Computed values

| Crystal | Space group | Case | expt. | Theory | Remark | Result |
|---|---|---|---|---|---|---|
| ordered W0.5Mo0.5Co3 | P-6m2, no. 187 | ε_biax = +0.5% in the (0001) plane | - | PBEsol | - | lattice constant a 5.076 Å; cell length c 4.032 Å; crystal density 11.69 g/cm³; nearest-neighbor distance averaged over all atoms 2.477 Å; min. W–1NN distance 2.520 Å; longest W–neighbour distance in the first coordination sphere 2.538 Å |
| ordered WS1.5Se0.5 | Cm, no. 8 | ε_biax = -1% in the (100) plane | - | PBE+D3(BJ) | - | cell volume per atom 17.7 Å3/atom |
| Mg5SSe3Te | Imm2, no. 44 | - | - | r2SCAN+rVV10 | - | conduction-band effective mass 0.25 m0 |
| ordered Mg0.5Zn0.5O | P3m1, no. 156 | - | Mg0.5Zn0.5O (alloy, P63mc): band gap 4.5 eV (film) | PBE0@PBE | - | calculated lowest direct band-gap energy E_dir 4.334 eV |
| wurtzite GaSb | P63mc, no. 186 | - | - | r2SCAN | - | cell volume per atom 28.8 Å3/atom |
| ordered Si0.1Ge0.9 | Imm2, no. 44 | - | - | PET-OMat-S (machine-learned potential) | without LO-TO splitting | highest-frequency Γ mode without LO–TO splitting 371 cm^-1 |
| AlB5N6 | Cm, no. 8 | ε_biax = -1.2% in the (100) plane | - | LDA | - | calculated band gap 4.30 eV |
| ordered Cd0.5Zn0.5S | P3m1, no. 156 | ε_biax = +1% in the (0001) plane | - | PBEsol | doubtful | direction-averaged optical dielectric constant 6.242; polarization-averaged long-wavelength refractive index 2.498 |
| YTaO4 | P-4m2, no. 115 | - | YTaO4 (C2/c): highest zone-centre phonon 825 cm⁻¹ (powder, Raman at room temperature) | PBEsol | without LO-TO splitting | highest-frequency Γ mode without LO–TO splitting 664 cm^-1 |
| zinc-blende BP | - | - | volume 11.77 Å³/atom (diffraction) | PET-OMAD-S (machine-learned potential) | - | cell volume per atom 11.5 Å3/atom |
| ordered Zr0.25Hf0.75O2 | C222, no. 21 | ε_biax = -1% in the (010) plane | - | PBE | - | calculated band gap 4.47 eV |
| Cd7Sn | P4/mmm, no. 123 | - | - | PBE | - | density of states N(E) averaged over approximately E_F ± 0.2 eV 0.372 states/eV per atom |
| Au2SrSnO4 | P-3m1, no. 164 | - | - | MACE-MPA-0 (machine-learned potential) | - | cell volume per atom 17.8 Å3/atom |
| CoFe | P21/m, no. 11 | - | CoFe (Pm-3m): volume 11.66 Å³/atom (diffraction) | EAM (force field) | - | cell volume per atom 11.4 Å3/atom |
| TaV2MoSe6 | R3 | - | - | PBEsol | - | net spin moment 0.31 μB/atom |
| HfSe2 | - | two-dimensional crystal | - | PBEsol | - | calculated band gap 0.43 eV |